Crystal	Symmetry	Case	Functional	Remark	Result	expt.
CdScNaF6	P3	-	r2SCAN+SOC	-	calculated minimum direct band gap 6.170 eV	-
Al2InP2Sb	Imm2	-	DFT (r2SCAN)	-	frequency of the lowest Γ-point optical mode (negative values denote imaginary frequencies) 69.08 1/cm; isotropic average of the lattice thermal conductivity tensor at 300 K 24.36 W m-1 K-1; average lattice thermal conductivity of the isotopically pure crystal at 300 K 24.52 W m-1 K-1	-
Bi2Sb4As3Se3	P-1	-	DFT (PBEsol)	doubtful: the cell and its end members may not have kept one structure	excess enthalpy over a mechanical mixture of R-3m Bi2AsSe and R-3m Sb2AsSe 2.878 meV per atom	-
wurtzite CdSe	-	uniaxial strain ε = -1% along [1-100]	MACE-MPA-0+D3(BJ) (machine-learned potential)	-	atomic volume 29 Å^3/atom	unstrained CdSe (P63mc): volume = 28.05 Å³/atom (diffraction)
SnInLaY	F-43m	lattice fixed to that of CaLaInSn	DFT (PBEsol)	-	mean density of states in a window of roughly ±0.2 eV centred on E_F 0.867 states/eV per atom; Fermi velocity averaged over the Fermi surface 3.993 10⁵ m/s; orientationally averaged unscreened plasma frequency 4.308 eV; direction-averaged ρλ 16.10 10⁻¹⁶ Ω m²	-
HgTe	P3221	-	MS-B86bl	doubtful: it relaxed to a cell whose proportions differ from the given one's by over 8%	atomic volume 38 Å^3/atom	HgTe (F-43m): volume = 34.01 Å³/atom (diffraction)
rock-salt PbSe	Fm-3m	strained +3.6% in shear between [001] and [110]	optB88-vdW	-	strain-induced change in total energy 2.012 meV per atom; tangential stress 0.601 GPa	-
SnSc2O2	I4/mmm	-	MACE-MPA-0 (machine-learned potential)	-	atomic volume 17 Å^3/atom	-
ZrNbMoIr	F-43m	-	hybrid DFT (HSE06)	without LO-TO splitting	highest-frequency Γ mode without LO–TO splitting 230 1/cm	-
InLa5	P4/mmm	-	vdW-DF2	-	formation energy -0.1 eV per atom	-
Ni3FeMn4	Fmm2	-	DFT (PBEsol)	doubtful	magnetic moment per atom 0.1 μB/atom	-
PtYSb	F-43m	uniaxial strain ε = -1.5% along [111]	rSCAN	-	calculated band-gap energy 0.5 eV	unstrained PtYSb (F-43m): band gap = 0.16 eV (high-temperature resistivity)
AlBi3Se6	R3m	-	r2SCAN+D3(BJ)	-	effective mass of electrons 0.26 m_e	-
Pt8Co	I4/mmm	external pressure of 15 GPa	PET-OMat-S (machine-learned potential)	without LO-TO splitting	highest-frequency Γ mode without LO–TO splitting 199 1/cm	-
CoIrRuNb	Pmmm	external pressure of 4.5 GPa	SCAN	-	mean density of states in a window of roughly ±0.2 eV centred on E_F 0.745 states/eV per atom; Fermi velocity averaged over the Fermi surface 4.292 10⁵ m/s	-
CdZn5MgSe7	Cm	-	hybrid DFT (HSE06)	-	atomic volume 24 Å^3/atom	-